Simulation summary

[r²SCAN] lithium permanganate (LiMnO₄) (space group Cmcm): V/N = 11.9 Å3/atom; vs measured: volume 12.27 Å³/atom (diffraction)
[r²SCAN] calcium orthogermanate (Ca₂GeO₄) (space group Pbca): V/N = 11.7 Å3/atom; vs measured: Ca2GeO4 (Pnma): volume 14.46 Å³/atom (295 K, diffraction)
[r2SCAN+rVV10] Pb₃MgS₄ (space group Pm3̄m): V/N = 24.5 Å3/atom
[r²SCAN] BaFe3PtSb12 (space group R-3): V/N = 23.2 Å3/atom